{"compound": "Sn2Si3Ge5", "space_group": "R3m", "system": "-3% uniaxial strain along [1-100]", "method": "SevenNet-l3i5 (machine-learned potential)", "strain energy [meV per atom]": 5.172, "σ (uniaxial, tension positive) [GPa]": -2.201}
{"compound": "HfWN2", "space_group": "No. 187", "system": "at the lattice parameters of TiWN2", "method": "GGA-PBE", "DOS near EF (about ±0.2 eV) [states/eV per atom]": 0.206, "mean Fermi velocity ⟨vF⟩ [10⁵ m/s]": 3.122}
{"compound": "SiNi3", "space_group": "Pm-3m", "system": "on the lattice of PtNi3", "experiment": "unstrained SiNi3 (Pm-3m): band gap = 0 eV (metallic, no gap)", "method": "GGA-PBE", "computed energy band gap [eV]": 0.00}
{"compound": "Ti3Cr2N5", "space_group": "No. 12", "system": "(010)-plane biaxial strain: +0.8%", "method": "GGA-PBE", "DOS near EF (about ±0.2 eV) [states/eV per atom]": 0.378, "spin polarization near EF [%]": -9.78, "maximum spin magnetic moment on a single atom [μ_B]": 2.417}
{"compound": "rock-salt indium phosphide", "space_group": "No. 225", "experiment": "InP (F-43m): density = 4.79 g/cm³ (theoretical density)", "method": "GGA-PBEsol", "crystal density [g/cm3]": 5.959, "mean nearest-neighbour (NN) spacing [Å]": 2.728, "length of lattice vector a [Å]": 5.457, "⟨dNN⟩ (P site, 8-fold coordination) [Å]": 3.011}
{"compound": "LaSc", "space_group": "No. 123", "method": "PET-OMat-S (machine-learned potential)", "min. optical phonon freq. at Γ (imag. as negative) [1/cm]": 150.2}
{"compound": "titanium (Ti)", "space_group": "No. 225", "experiment": "Ti (P63/mmc): volume = 17.66 Å³/atom (diffraction)", "method": "GGA-PBEsol", "V/N [A^3/atom]": 16.7}
{"compound": "magnesium germanium nitride (MgGeN2)", "space_group": "No. 156", "method": "RPBE", "remark": "without LO-TO splitting", "highest phonon wavenumber at q = 0 (without LO–TO splitting) [1/cm]": 764}
{"compound": "GeHf2O6", "space_group": "C222", "system": "+1.5% biaxial strain in the (100) plane", "method": "GGA-PBEsol", "strain energy [meV per atom]": 2.472, "average in-plane stress (σxx + σyy)/2 (tensile > 0) [GPa]": 1.231}
{"compound": "PtNiSi2", "space_group": "No. 26", "system": "+1.2% strain applied along the [010] axis", "method": "r²SCAN", "V/N [A^3/atom]": 13.5}
{"compound": "AgInBi2O7", "space_group": "No. 119", "system": "P = 2.5 GPa", "method": "GGA-PBEsol", "V/N [A^3/atom]": 14.4}
{"compound": "Al5C3N", "space_group": "No. 194", "system": "+1% strain applied along the [0001] axis", "method": "GGA-PBEsol", "static dielectric constant": 19.8}